DFT results

formula, symmetry, case, functional, cell volume per atom [Å^3/atom], measured
monoclinic Ti2W3, "C2/m, #12", -, EAM (force field), 16.7, -
trigonal In6NAs5, "P3m1, #156", -, PBEsol, 25.9, -
NaLiS2, P3m1, P3m1 order with 75% unlike pairs, PBE, 19.8, -
hexagonal Ti3Pt3GeSi2, "P-62m, #189", "(0001) biaxial strain, ε = +1%", r²SCAN, 15.3, -
ZrWCB, R3m, -, PET-OMat-S (machine-learned potential), 12.0, -
WSiC2, P63mc, -2.4% biaxial strain in the (10-10) plane, PBE, 11.4, -
Sn4Pb9Si3, P3m1, -, r²SCAN, 35.5, -
MnNb2O6, P42/mnm, +1.6% uniaxial strain along [110], CHGNet 0.3.0 (machine-learned potential), 12.4, unstrained MnNb2O6 (Pbcn): volume 11.73 Å³/atom (diffraction)
tetragonal lithium ferrophosphate, "I-4, #82", ↑↓↑↓ spin stacking of (001) planes, PBEsol, 11.9, "LiFePO4 (Pnma): volume 10.40 Å³/atom (293 K, diffraction)"
monoclinic InGaTeSe, "P2/m, #10", -1.6% [001] uniaxial strain, PBE, 26.4, -
monoclinic TaW2MoP4, "Cm, #8", "(001) biaxial strain, ε = -0.8%", PET-OMAD-S (machine-learned potential), 14.3, -
orthorhombic ZnSnSSe, "Amm2, #38", under 6 GPa pressure, PBEsol, 19.3, -
trigonal NbSi3C2Ge2, "P3m1, #156", under 2 GPa pressure, PBEsol, 14.1, -
cubic Hf3CrN4, "Pm-3m, #221", -, PBE, 11.3, -
trigonal Al3P2As, "P3m1, #156", +0.75% [1-100] uniaxial strain, GFN1-xTB (tight binding), 21.5, -
monoclinic Sn2Ge5Se7, "C2/m, #12", -2% [001] uniaxial strain, PBEsol, 22.7, -